Ge3Sn3N8 (P-6) by SevenNet-0 (machine-learned potential) → bulk modulus 119 GPa
Ta (Im-3m) by r2SCAN+D3(BJ) → bulk modulus 208 GPa; vs measured: bulk modulus = 200 GPa